Calculations on C6H4F8N2O6 (P-1, #2) (pressure: 2 GPa) with PET-OMat-S+D3(BJ) (machine-learned potential) yield a V/N of 9.9 A^3/atom. When C6H4F8N2O6 (P-1) at ambient pressure is measured, the volume is 11.69 Å³/atom (293 K, diffraction).
Calculations on rock-salt InAs (Fm-3m) (at 2 GPa) with BLYP yield an average DOS within approximately ±0.2 eV of the Fermi level of 0.673 states/eV per atom and an avg. Fermi velocity v_F of 7.465 10⁵ m/s.
Calculations on Au2Se (P-3m1, #164) with optPBE-vdW yield a K_0 of 90 GPa.
Calculations on YCu2AlGa (I4mm) (at 5 GPa) with r2SCAN meta-GGA yield a unit cell dimension a of 4.098 Å, a lattice parameter c of 9.723 Å, a ρ of 6.359 g/cc and a mean nearest-neighbour (NN) spacing of 2.527 Å.
Calculations on FeSn4 (P4/mcc, #124) ((001) biaxial strain, ε_∥ = +1.5%, ε_⊥ = 0) with HSE06 hybrid DFT yield a theoretical energy band gap of 0.00 eV.
With MS0, we obtain for SiGeC2 (P3m1, #156) a V/N of 11.1 A^3/atom.
Calculations on BaCr2O5 (Pmmn, #59) (ε = +4.5% along [001], all other strain components zero) with HSE06 hybrid DFT (remark: doubtful: the result may have an error that comes from the set-up or the analysis) yield a maximum site-projected spin moment of 1.646 μB.
Calculations on CoPdAs (P4/nmm, #129) (in the unit cell of CoCuAs) with r2SCAN meta-GGA yield a mean nearest-neighbour (NN) spacing of 2.292 Å and an average distance from the Pd site to its 9 nearest neighbors of 2.692 Å.